{"formula": "Fe3TlCd2", "sg": "P4/mmm", "xc": "DFT-HSE06", "theoretical band gap Eg [eV]": 0.0}
{"formula": "InGaAlTe4", "sg": "I-4", "xc": "vdW-DF2", "density of states within about 0.4 eV of the Fermi energy [states/eV per atom]": 0.261}
{"formula": "α-tetrafluoromethane", "sg": "C2/c", "case": "at a pressure of 2 GPa", "xc": "HSE06+D3", "longest F–neighbour distance in the first coordination sphere [Å]": 1.324, "volume change [%]": -15.47}
{"formula": "Pb3Be2S5", "sg": "I4/mmm", "xc": "DFT-PBEsol", "electron effective mass m* [m0]": 0.18}
{"formula": "Ti2TaAl", "sg": "P4/mmm", "xc": "PBEsol+SOC", "density of states within about 0.2 eV of the Fermi energy [states/eV per atom]": 1.059}
{"formula": "CoNiInSb", "sg": "Pmn2_1", "xc": "DFT (LDA)", "density of states within about 0.2 eV of the Fermi energy [states/eV per atom]": 0.687}
{"formula": "LaLu5Ru4Ni2", "sg": "I4/mmm", "xc": "vdW-DF-cx", "theoretical band gap Eg [eV]": 0.0}
{"formula": "CaRh3Si2", "sg": "P6/mmm", "xc": "DFT-HSE06", "elastic modulus C33 [GPa]": 334.2, "elastic modulus C44 [GPa]": 99.14, "Poisson's ratio (Hill)": 0.263, "aggregate compressional wave velocity VP [km/s]": 6.460, "aggregate shear-wave velocity VS [km/s]": 3.662, "θD from the mean sound velocity [K]": 481.0}
{"formula": "Cu4LiAl", "sg": "C2/m", "xc": "DFT-PBEsol", "K0 [GPa]": 118}
{"formula": "Sc4TeS2", "sg": "Cmcm", "case": "under biaxial strain of +1.5% in the (010) plane", "xc": "DFT-r2SCAN", "volume per atom [A^3/atom]": 21}
{"formula": "dinickel nitride", "sg": "Pbcn", "xc": "OFR2", "density of states within about 0.4 eV of the Fermi energy [states/eV per atom]": 0.891}
{"formula": "trigonal selenium", "case": "+4.5% [11-20]/[0001] shear strain", "xc": "HSE06+D3", "threshold energy for strong absorption (10 per micrometer) [eV]": 2.640, "reflectance at 589 nm [%]": 24.45, "RI at 589 nm": 2.957, "extinction coefficient at 589 nm": 0.002, "RI at 193 nm": 1.897, "extinction coefficient at 193 nm": 0.964, "experiment": "unstrained Se (trigonal, P3121): refractive index 3 (middle principal value)"}
{"formula": "Ta2CoZn", "sg": "P4/mmm", "xc": "RPA@r2SCAN", "enthalpy of formation [eV atom⁻¹]": 0.0}
{"formula": "germanium carbide", "sg": "P3m1", "case": "at a pressure of 10 GPa", "xc": "DFT-PBEsol", "remark": "without LO-TO splitting", "highest-frequency Γ mode without LO–TO splitting [1/cm]": 829}
{"formula": "Al4PAsSb2", "sg": "Cm", "case": "+3% strain along the [001] axis, no transverse cell relaxation", "xc": "mBJ", "remark": "doubtful", "hole effective mass (harmonic mean over directions) [m0]": 0.283}
{"formula": "LaAu4Sn", "sg": "F-43m", "xc": "revTPSS", "density of states within about 0.2 eV of the Fermi energy [states/eV per atom]": 0.378}
{"formula": "AgAuNiSn", "sg": "P3m1", "case": "at 5 GPa", "xc": "rSCAN", "density of states within about 0.2 eV of the Fermi energy [states/eV per atom]": 0.351}
{"formula": "alpha-vanadium(V) oxide", "sg": "Pmmn", "xc": "DFT-r2SCAN", "lattice parameter a [Å]": 3.549, "unit-cell edge length b [Å]": 11.59, "c-axis lattice parameter [Å]": 4.272, "crystallographic density Dx [g/cc]": 3.438, "average distance from each atom to its closest neighbor [Å]": 1.697, "minimum distance from V to its nearest neighbors [Å]": 1.590, "experiment": "a = 3.571, b = 11.544, c = 4.383 Å (diffraction, on the paper's own axes), density 3.35 g/cm³ (orthorhombic)"}
{"formula": "HfZr5GaSb2", "sg": "Amm2", "case": "under biaxial strain of -1% in the (001) plane", "xc": "PET-OMAD-S (machine-learned potential)", "strain-induced change in total energy [meV/atom]": 2.185, "mean in-plane normal stress in the tension-positive convention [GPa]": -1.697}
{"formula": "ZnGaAlS4", "sg": "I-4", "case": "under biaxial strain of -2.4% in the (001) plane", "xc": "DFT-r2SCAN", "strain-induced change in total energy [meV/atom]": 6.009, "mean in-plane normal stress in the tension-positive convention [GPa]": -1.926}
{"formula": "MgHgCd2Te4", "sg": "R3m", "xc": "DFT-PBEsol", "electron effective mass m* [m0]": 0.04}
{"formula": "Ni7Sn", "sg": "P-6m2", "xc": "BLYP", "density of states within about 0.2 eV of the Fermi energy [states/eV per atom]": 1.535, "DOS spin polarization near EF [%]": -62.05, "largest local spin magnetic moment μ_spin [μB]": 0.557}
{"formula": "Ge5S3Se2", "sg": "Immm", "xc": "DFT-r2SCAN", "remark": "doubtful: it includes the strain energy of another functional's geometry", "enthalpy of formation [eV atom⁻¹]": -0.1}
{"formula": "VFePdNi", "sg": "P2/m", "xc": "TM", "theoretical band gap Eg [eV]": 0.0}